According to r2SCAN, Hg3CdTe4 (R3m, No. 160) has an atomic volume of 35.5 Å³/atom. At the HSE06 level, O-site F in AlZn2AgO4 (I-42m, No. 121) (1 out of 20) (remark: doubtful: it includes the strain energy of another functional's geometry) shows a substitutional energy of 0.04 eV. At the r2SCAN level, In8Se3S (Cm) shows a formation energy of -0.40 eV atom⁻¹. According to r2SCAN, Hg3PbSn2Ca3O6Cl6 (Cm, No. 8) has a formation energy of -1.72 eV atom⁻¹. In experiments on BaAl2O4 (P6322), the volume is 14.88 Å³/atom (diffraction). At the r2SCAN level, barium monoaluminate (BaAl2O4) (Ama2, No. 40) shows an atomic volume of 14.8 Å³/atom. According to BEEF-vdW, a thin (100)-oriented layer of WV (film thickness ~8 Å) has a workfunction of 3.98 eV. At the r2SCAN+SOC level, the AgW7(010) surface (Cmmm, No. 65) (8.9 Å thick film) shows a N(E) within ~0.2 eV of EF of 0.690 states/eV per atom. At the LDA level, the Ca4PBr5(010) surface (C2/m, No. 12) (8.3 Å thick film) shows an E_vac − E_VBM of 4.57 eV. At the MACE-MPA-0+D3(BJ) (machine-learned potential) level, GaInRb2As2O (Cm, No. 8) shows a formation energy of -0.84 eV atom⁻¹. According to r2SCAN, WMoZr8Ge6 (I-42m, No. 121) has a formation energy of -0.74 eV atom⁻¹. At the r2SCAN+rVV10 level, a neutral Ni-on-Ti antisite in TiRh2Ni (P4/mmm) (32-atom cell, from the pure elements) shows a formation energy of 3.14 eV. At the PET-OMat-S (machine-learned potential) level, the neutral Rh vacancy in Rh3Y2Si (P63/mmc, No. 194) (pure-element reservoirs, 36-atom supercell) shows a formation energy of 2.36 eV. According to HSE06+D3, a sheet of Pt3PdS8 (R-3m) (1 layer) has a computed smallest direct gap of 2.223 eV. According to PBEsol, a (10-10) film of Ca3RhIn3Ge2 (about 13 Å thick (on the ordered crystal's own axes), with Ba for the outermost Ca) has a N(E) within ~0.2 eV of EF of 0.644 states/eV per atom. According to r2SCAN, Cu2I4BrCl (Pm, No. 6) has an atomic volume of 31.7 Å³/atom. According to HSE06, a thin (0001)-oriented layer of cobalt metal (Co) (about 10 Å thick, with iron in place of the outermost cobalt) has a net magnetization of 2.26 μB/atom.